| Crystal | Symmetry | System | Method | Remark | Result | measured |
|---|---|---|---|---|---|---|
| PbGeSi$_{14}$ | P$\bar{4}$2m | Pb$_{\mathrm{i}}^{0}$ defect, 32-atom supercell | PBEsol | - | largest shift of a host atom 2.061 Å | - |
| antifluorite Li$_{2}$O | - | (110) facet, 14.7 Å thick | PBE+D3(BJ) | - | calculated band gap 3.83 eV | bulk Li2O (Fm-3m): band gap = 8.0 eV (single crystal) |
| wurtzite CdS | P63mc | (10-10) surface, 14.3 Å film | HSE06@PBE | - | calculated band gap 2.29 eV | bulk CdS (hexagonal, P63mc): band gap = 2.42 eV |
| yttrium telluride Y$_{2}$Te$_{5}$ | P2$_{1}$/m | P$_{\mathrm{Te}}$ defect (site 4 of 5), sublattice concentration 1/20 | PBE+D3(BJ) | - | lattice constant a 4.293 Å; lattice constant b 4.294 Å; lattice constant c 21.53 Å; mean distance from the doped site to its 5 nearest neighbours 3.080 Å; change in volume per atom -1.458 % | - |
| scandium indium aluminum nitride ScInAl$_{2}$N$_{4}$ | P3m1 | V$_{\mathrm{Sc}}^{0}$ defect, 32-atom supercell | SCAN | - | net spin moment of the cell 3 μB; largest spin moment on one atom 0.571 μB | - |
| silver indium telluride AgInTe$_{2}$ | R3m | (11$\bar{2}$0) facet, 8.8 Å thick | PBEsol | - | surface energy 0.24 J/m² | - |
| gallium phosphide GaP | - | (110) facet, 5.8 Å thick | PBE | doubtful: it includes the strain energy of another functional's geometry | surface energy 0.79 J/m² | surface energy = 1.9 J/m² (zinc-blende, (110) face) |
| CdHgSeTe | R3m | (11-20) surface, 6.7 Å film | HSEsol | - | electron affinity 3.93 eV | - |
| 3R-WS$_{2}$ | - | 2D form, 1L | PBE+D3(BJ) | - | ionization potential 5.69 eV | WS2 (R3m): ionisation energy = 5.74 eV (film, 1 layer) |
| iridium nickel germanide IrNiGe$_{2}$ | Pmn2$_{1}$ | (100) facet, 7.2 Å thick | PBEsol | - | mean distance to the nearest neighbour 2.373 Å; distance between the film's outermost nuclei 5.513 Å; shortest distance between two atoms 2.327 Å | - |
| cobalt hafnium silicide Co$_{2}$HfSi$_{2}$ | I4/mmm | Ge$_{\mathrm{Si}}$ defect, sublattice concentration 1/10 | PBEsol | - | lattice constant a 3.697 Å; lattice constant c 9.561 Å; mean distance from the doped site to its 5 nearest neighbours 2.291 Å; change in volume per atom 0.785 % | - |
| C49 ZrSi$_{2}$ | - | (001) facet, 3.7 Å thick | LDA | - | work function 4.40 eV | ZrSi2 (Cmcm): work function = 3.95 eV |
| rhombohedral Bi | - | (10$\bar{1}$1) facet, 7.5 Å thick | PBE | doubtful | density of states within about 0.2 eV of the Fermi level 0.186 states/eV per atom | - |
| BaSrAl8 | C2/m | neutral Al vacancy (site 2 of 3), 30-atom cell, from the pure elements | PET-OMat-S (machine-learned potential) | - | formation energy 1.09 eV | - |
| hafnium tungsten nitride HfWN$_{2}$ | P$\bar{6}$m2 | - | PBE | without LO-TO splitting | highest zone-center phonon frequency 574 cm⁻¹ | - |
| TaNbS$_{3}$Se | P3m1 | V$_{\mathrm{Ta}}^{0}$ defect, 24-atom supercell | PBE+D3(BJ) | doubtful | density of states within about 0.4 eV of the Fermi level 0.525 states/eV per atom | - |